As2B2BaO7 in R32 by LDA (remark: doubtful: it includes the strain energy of another functional's geometry) -> formation enthalpy -2.5 eV per atom
AlGaNP in Pmc21 by r2SCAN -> formation enthalpy -0.7 eV per atom
Al2BGa3P6 in P3m1 by HISS -> V/N 19 Å^3/atom
NaH2N in P-421m, -0.5% biaxial strain in the (001) plane by rVV10 -> V/N 10 Å^3/atom [experiment: unstrained NaH2N (Fddd): volume 11.79 Å³/atom (diffraction)]